DFT results

formula & space group & case & experimental value & theory & remark & result \\
\hline
La2CrO6(0 0 1) surface & C2/c & 4.0 Å film & bulk La2CrO6 (C2/c): band gap 2.39 eV (powder, diffuse reflectance absorption edge) & HISS+SOC & - & calculated Eg (direct) 4.637 eV \\
V5Al & Cmmm & - & - & rev-vdW-DF2 & doubtful: it includes the strain energy of another functional's geometry & ΔHf -0.10 eV/atom \\
MgCdZnTe3 & Imm2 & Cl_{Te} center (next to 2 Mg and 2 Zn), 1 in 15 & - & r2SCAN & - & lattice constant a 4.531 angstrom; cell length b 4.551 angstrom; unit-cell parameter c 19.15 angstrom; mean dopant–neighbour distance over the 4 closest atoms 3.025 angstrom; volume change per atom 1.419 % \\
MnCu3Al6 & P3m1 & - & - & PBEsol & - & lattice constant a 4.083 angstrom; unit-cell parameter c 10.03 angstrom \\
HfZr3N2 & Cmmm & Nb substituting for Hf, 1 in 4 & - & r²SCAN+SOC & - & N(E) within ~0.4 eV of EF 0.431 states/eV per atom \\
ordered In0.625Ga0.375P0.75As0.25 & Pm & neutral Ga_{In} center (site 2 of 5), 32-atom cell & - & r2SCAN & - & mean outward displacement of first-shell atoms from the defect site -0.122 angstrom; maximum atomic displacement in the host lattice 0.149 angstrom \\
Sn3SiSeO7 & C2 & - & - & PBEsol & - & mean atomic volume 14.0 Å^3/atom \\
AgCuZn2(1 0 0) surface & I-4m2 & 5.6 Å film & - & PBEsol & - & N(E) within ~0.2 eV of EF 0.291 states/eV per atom \\
Sc6ZrS8 & Fm-3m & neutral S_{i} center, 30-atom cell, from the pure elements & - & MS0 & doubtful: it includes the strain energy of another functional's geometry & ΔEf 2.37 eV \\
ordered GaAs0.625Sb0.375 & P-4 & neutral Sb_{As} center (site 1 of 4), 32-atom cell, from the pure elements & - & HSE06 & doubtful: it includes the strain energy of another functional's geometry & ΔEf 0.57 eV \\
AgCuNiSn(0 1 0) surface & Ama2 & 8.9 Å film & - & SG4 & doubtful & N(E) within ~0.2 eV of EF 0.523 states/eV per atom \\
CaRhGe2 & C2/m & Ru_{Rh} center, 1 in 8 & - & PBEsol & - & ΔE_sub 0.99 eV \\
Ga7As6Sb & I-4m2 & neutral V_{As} center (site 3 of 3), 28-atom cell & - & r2SCAN & - & mean outward displacement of first-shell atoms from the defect site -0.161 angstrom; maximum atomic displacement in the host lattice 1.004 angstrom \\
SrLaVO4 & Cmcm & - & - & PBEsol & - & magnetization M 0.26 Bohr magnetons per atom \\
LaMn3Ge2 & P63/mmc & - & - & HSE06 & doubtful: it includes the strain energy of another functional's geometry & ΔHf -0.03 eV/atom \\
Cd2SnGePSb3 & P1 & - & - & PBEsol & - & transverse wave speed cT in a polycrystalline solid 1.958 km s⁻¹; Debye temperature from elastic wave velocities 209.5 K \\
ScZr8 & P6/mmm & - & - & PBEsol & - & mean atomic volume 22.2 Å^3/atom \\
Ba2LaRuO6 & R-3 & - & - & r2SCAN & - & lattice constant a 6.083 angstrom; unit-cell parameter c 14.68 angstrom \\
Ir3Si & I4/mcm & (101) surface, 10.9 Å film & - & vdW-DF2 & doubtful: it includes the strain energy of another functional's geometry & surface formation energy 1.73 J m⁻² \\
CsCl-type IrAl & - & Co_{Ir} center, 1 in 16 & - & r2SCAN & - & N(E) within ~0.4 eV of EF 0.173 states/eV per atom; spin polarization P close to the Fermi level 30.12 %; total magnetic moment per cell 1.496 Bohr magnetons; maximum atom-resolved spin moment 1.368 Bohr magnetons \\
Cs2SeF2Cl4 & I4/mmm & O_{Cl} center, 1 in 16 & - & HSE06 & - & lattice constant a 7.247 angstrom; unit-cell parameter c 10.29 angstrom; mean dopant–nearest-neighbour distance 1.615 angstrom; volume change per atom -1.702 % \\
TaNbO5 & Cm & - & - & PBEsol & - & Voigt–Reuss–Hill shear modulus 23.63 GPa; polycrystalline Young's modulus (Hill) 63.13 GPa; ΔE_mix vs. C2/m Ta2O5 and C2/m Nb2O5 1.679 meV per atom; Poisson's ratio (Voigt–Reuss–Hill average) 0.336; longitudinal wave speed cL in a polycrystal 4.492 km s⁻¹; transverse wave speed cT in a polycrystalline solid 2.233 km s⁻¹ \\
monoclinic ScOF & P21/c & (010) surface, 7.7 Å film & - & r2SCAN & - & calculated energy band gap 3.15 eV \\
Ba4ScBi3O12 & Im-3m & Pb substituting for Bi, 1 in 6 & - & HSE06 & doubtful: the cells may differ in a second way, such as a distortion that only some of them made, so their differences needn't come from the stated change & N(E) within ~0.4 eV of EF 0.085 states/eV per atom \\
Sn3Ge5Si4 & Cm & Sb_{Sn} center (next to 3 Ge and 1 Sn), 1 in 9 & - & PBEsol & doubtful & ΔE_sub 0.31 eV \\
SnPt3S4Se4 & P-3m1 & - & - & HSE06+D3(BJ) & - & calculated widest band gap in the vicinity of the Fermi level 0.901 eV; calculated highest occupied to lowest unoccupied eigenvalue gap 0.901 eV \\
RaBiO2I & Cmcm & - & - & PBEsol & - & lattice constant a 6.153 angstrom; cell length b 14.31 angstrom; unit-cell parameter c 5.874 angstrom; calculated density 7.627 g/cm³; average nearest-neighbour interatomic distance 2.595 angstrom; shortest nearest-neighbor distance 2.221 angstrom \\
V8N & P42/mnm & - & - & PBEsol & - & N(E) within ~0.4 eV of EF 1.030 states/eV per atom \\
SrCu2O3 & Cmmm & - & - & HSE06 & - & N(E) within ~0.4 eV of EF 0.230 states/eV per atom \\
La4RhO7 & C2/m & neutral H_{i} center, 36-atom cell, from the pure elements & - & HSE06 & doubtful: it includes the strain energy of another functional's geometry & ΔEf -1.25 eV \\
Pd8AuIn2(1 1 0) surface & C2/m & 7.7 Å film & - & r²SCAN+SOC & doubtful: it includes the strain energy of another functional's geometry & surface formation energy 1.57 J m⁻² \\
RhCoP & P4/nmm & (101) surface, 9.0 Å film & - & r2SCAN & - & WF 4.42 eV \\